{"formula": "orthorhombic Cs1 Li1 O1", "sg": "Cmce", "xc": "HSE06", "volume [Å³/atom]": 23.6}
{"formula": "monoclinic As7 At1 Cu24 S32", "sg": "Cm", "xc": "r2SCANh", "volume [Å³/atom]": 18.4}
{"formula": "Hf2W3Al", "sg": "P63/mmc", "xc": "r²SCAN", "volume [Å³/atom]": 17.8}
{"formula": "rhombohedral B1 Cr1 O3", "sg": "R-3c", "xc": "HSE06", "volume [Å³/atom]": 8.6, "lab value": "volume = 8.59 Å³/atom (diffraction)"}